Simulation summary

Calculations on NaSb2 (Fd-3m) with r2SCAN yield a calculated energy gap of 0.00 eV.

With PBE, we obtain for Ca4SnPbO8 (No. 10) ((100) biaxial strain, ε = -2%) (remark: doubtful) a hole effective mass (harmonic mean over directions) of 2.237 m0.

Calculations on Pb2NbSnO6 (No. 123) (under 12 GPa pressure) with PET-MAD-S 1.6 (machine-learned potential) yield a volume per atom of 12.7 Å3/atom.

With MACE-MPA-0+D3(BJ) (machine-learned potential), we obtain for GaAl6P7 (No. 8) ((010) biaxial strain, ε = -1%) a total energy per atom referenced to zero strain of 2.340 meV per atom and a mean in-plane stress σ∥ (positive = tensile) of -1.859 GPa.

With PBEsol, we obtain for stishovite (SiO2) (P42/mnm) a calculated energy gap of 5.67 eV. Experimentally, it has an optical gap of 8.75 eV (single crystal, 290 K, optical absorption threshold).

With PET-OMat-S (machine-learned potential), we obtain for MgCd2Hg3Se6 (No. 156) a volume per atom of 29.8 Å3/atom.

With PBE0@PBE, we obtain for ordered Ge0.5Si0.5O2 (No. 82) ((110) biaxial strain, ε = +1.2%) a calculated energy gap of 7.51 eV.

Calculations on Na2MoO4 (sodium molybdate) (No. 227) with PBEsol yield an ε(0) of 6.4. Measurements on it find a static permittivity of 4.1 (ceramic, microwave, 13.394 GHz).

Calculations on LiTiWO5 (No. 38) with PBEsol yield a lattice parameter a of 10.10 Å, a lattice constant b of 3.783 Å, a c lattice constant of 9.709 Å, a crystallographic density Dx of 5.705 g/cm3, an average nearest-neighbor distance ⟨dNN⟩ of 1.876 Å and a shortest O–neighbor distance in the first coordination shell of 1.801 Å.

With PBEsol, we obtain for ordered SrHf0.5Zr0.5O3 (No. 87) a volume per atom of 13.6 Å3/atom.

With LDA, we obtain for MgPbZnS3 (No. 156) (remark: doubtful: it includes the strain energy of another functional's geometry) a formation energy from the elements of -0.88 eV/atom.

With MEAM (force field), we obtain for rock-salt titanium nitride (No. 225) ((001) biaxial strain, ε = +1.5%) (remark: without LO-TO splitting) a highest-frequency Γ mode without LO–TO splitting of 509 1/cm.

Calculations on ordered Ta1.5Nb1.5CP2 (No. 164) (in the unit cell of Ta3Nb3C2As4) with r2SCAN yield an average nearest-neighbor distance ⟨dNN⟩ of 2.432 Å and a mean P-site bond distance (CN = 6) of 2.665 Å.

Calculations on Cd2PI (No. 160) ((0001) biaxial strain, ε = +0.75%) with PBEsol yield a lowest zone-center optical phonon frequency (negative if imaginary) of 33.64 1/cm.

With r2SCAN, we obtain for ZrVSe4 (No. 7) a density of electronic states g(E) within roughly 0.4 eV on either side of the Fermi level of 0.289 states/eV per atom, a spin polarization around the Fermi energy of 63.90 % and a highest spin magnetic moment among all atomic sites of 1.411 Bohr magnetons.

Calculations on LiSbS2 (No. 166) (-1% uniaxial deformation along [11-20]) with PBEsol+D3 yield a volume per atom of 19.5 Å3/atom.

Calculations on VW3 (No. 65) (+2.4% (010) biaxial strain, out-of-plane dimension fixed) with r2SCAN yield a lowest zone-center optical phonon frequency (negative if imaginary) of 87.73 1/cm.

Calculations on Hf2CoPt3Si4 (No. 21) (in the unit cell of Hf2CoNi3Si4) with PBE yield a net magnetic moment μ of 0.05 μB/atom.

Calculations on ordered Sn0.25Si0.75 (No. 115) (in the unit cell of GeSi3) with PBEsol (remark: without LO-TO splitting) yield a highest-frequency Γ mode without LO–TO splitting of 533 1/cm.

Calculations on ReSTe (No. 160) with optB88-vdW yield a lowest zone-center optical phonon frequency (negative if imaginary) of 112.1 1/cm.

With PBE, we obtain for CoNiGeSi (Pmn21) a density of electronic states g(E) within roughly 0.2 eV on either side of the Fermi level of 0.341 states/eV per atom.

Calculations on ordered ScIn0.5Ga0.5O3 (No. 8) (-0.75% uniaxial deformation along [010]) with PBE yield a calculated energy gap of 3.24 eV.

Calculations on cubic cesium manganese fluoride with PBEsol (remark: not the ground state) yield a net magnetic moment μ of 1.00 μB/atom.

Calculations on CuZr (No. 221) ((111) biaxial strain, ε = +2%) with PET-MAD-S 1.6 (machine-learned potential) yield a volume per atom of 17.6 Å3/atom.